Calculated properties

tetragonal Ba₂Zn₂As₂O in I4/mmm, no. 139 was studied in GGA-PBEsol (remark: without LO-TO splitting), where its highest phonon wavenumber at q = 0 (without LO–TO splitting) equals 373 cm^-1.
trigonal ordered In₀.₂₅Ga₀.₇₅As₀.₂₅Sb₀.₇₅ in P3m1, no. 156 was studied in r²SCAN (remark: without LO-TO splitting), where its highest phonon wavenumber at q = 0 (without LO–TO splitting) equals 246 cm^-1.
Within r²SCAN, tetragonal V₈Au in I4/mmm, no. 139 (-1% biaxial strain in the (001) plane) (remark: without LO-TO splitting) is found to have a highest phonon wavenumber at q = 0 (without LO–TO splitting) of 346 cm^-1.
tetragonal CuPd₃ in I4/mmm, no. 139 was studied in HSE06 (remark: without LO-TO splitting), where its highest phonon wavenumber at q = 0 (without LO–TO splitting) equals 220 cm^-1.
hexagonal ScZr₂Zn₆ in P6/mmm, no. 191 was studied in GGA-PBEsol (remark: without LO-TO splitting), where its highest phonon wavenumber at q = 0 (without LO–TO splitting) equals 241 cm^-1.
Within GGA-PBEsol, hexagonal LiO (+4.5% shear strain between [0001] and [11-20]) (remark: without LO-TO splitting) is found to have a highest phonon wavenumber at q = 0 (without LO–TO splitting) of 826 cm^-1. In experiments on unstrained LiO (P63/mmc), the highest zone-centre phonon is 790 cm⁻¹ (powder, Raman).
Within GGA-PBEsol, tetragonal BaMg₂AuZn in I4mm, no. 107 (remark: without LO-TO splitting) is found to have a highest phonon wavenumber at q = 0 (without LO–TO splitting) of 235 cm^-1.
cubic Nb₃Ir in Pm-3n, no. 223 (+1% biaxial strain in the (001) plane, other dimensions held) was studied in MACE-MPA-0 (machine-learned potential) (remark: without LO-TO splitting), where its highest phonon wavenumber at q = 0 (without LO–TO splitting) equals 228 cm^-1.
tetragonal ordered In₀.₂₅Ga₀.₅Al₀.₂₅As in I-4, no. 82 was studied in PET-OMAD-S (machine-learned potential) (remark: without LO-TO splitting), where its highest phonon wavenumber at q = 0 (without LO–TO splitting) equals 331 cm^-1.
Within PET-OMat-S (machine-learned potential), monoclinic Zn₃Pb₂SiP₆ in C2, no. 5 (remark: without LO-TO splitting) is found to have a highest phonon wavenumber at q = 0 (without LO–TO splitting) of 449 cm^-1.
tetragonal Li₂CaTiO₄ in I-42m, no. 121 was studied in LDA+U (remark: without LO-TO splitting), where its highest phonon wavenumber at q = 0 (without LO–TO splitting) equals 692 cm^-1.
Zn2Cu in P4/nmm (-3.6% biaxial strain in the (001) plane) was studied in PET-OMat-S (machine-learned potential) (remark: without LO-TO splitting), where its highest phonon wavenumber at q = 0 (without LO–TO splitting) equals 208 cm^-1.
Within MACE-MPA-0 (machine-learned potential), tetragonal BaAl₂PtAu in I4mm, no. 107 (remark: without LO-TO splitting) is found to have a highest phonon wavenumber at q = 0 (without LO–TO splitting) of 282 cm^-1.
Within LDA, tetragonal PbSnSe₂ in P4/mmm, no. 123 (-1.6% biaxial strain in the (001) plane) (remark: without LO-TO splitting) is found to have a highest phonon wavenumber at q = 0 (without LO–TO splitting) of 108 cm^-1.
wurtzite MgTe (+1.5% shear strain between [11-20] and [0001]) was studied in GGA-PBEsol (remark: without LO-TO splitting), where its highest phonon wavenumber at q = 0 (without LO–TO splitting) equals 261 cm^-1.
rhombohedral Al₅N₂P₂Sb in R3m, no. 160 (+0.75% uniaxial strain along [11-20]) was studied in GGA-PBEsol (remark: without LO-TO splitting), where its highest phonon wavenumber at q = 0 (without LO–TO splitting) equals 697 cm^-1.
rhombohedral NaLi₂MoF₆ in R-3, no. 148 (+1.5% uniaxial strain along [0001]) was studied in r²SCAN (remark: without LO-TO splitting), where its highest phonon wavenumber at q = 0 (without LO–TO splitting) equals 530 cm^-1.
Within PET-OMat-S (machine-learned potential), tetragonal Ag₁₀CoNi in I4/mmm, no. 139 (remark: without LO-TO splitting) is found to have a highest phonon wavenumber at q = 0 (without LO–TO splitting) of 196 cm^-1.
Within GGA-PBEsol, IrZn2Ge in P63/mmc (remark: without LO-TO splitting) is found to have a highest phonon wavenumber at q = 0 (without LO–TO splitting) of 271 cm^-1.
Within r²SCAN, tetragonal Hf₂Ge in I4/mcm, no. 140 (+4.5% shear strain between [001] and [110]) (remark: without LO-TO splitting) is found to have a highest phonon wavenumber at q = 0 (without LO–TO splitting) of 253 cm^-1.
Within PET-OMAD-S (machine-learned potential), trigonal ordered YIn₀.₅Al₀.₅N₂ in P3m1, no. 156 (remark: without LO-TO splitting) is found to have a highest phonon wavenumber at q = 0 (without LO–TO splitting) of 737 cm^-1.
Within GGA-PBEsol, rhombohedral Ba₄N₂HI in R-3m, no. 166 (remark: without LO-TO splitting) is found to have a highest phonon wavenumber at q = 0 (without LO–TO splitting) of 705 cm^-1.
Within HSE06, orthorhombic Zn₂ZrO₄ in Imma, no. 74 (remark: without LO-TO splitting) is found to have a highest phonon wavenumber at q = 0 (without LO–TO splitting) of 677 cm^-1.
In4Al2PSb5 in P3m1 (+3% biaxial strain in the (0001) plane) was studied in r²SCAN (remark: without LO-TO splitting), where its highest phonon wavenumber at q = 0 (without LO–TO splitting) equals 328 cm^-1.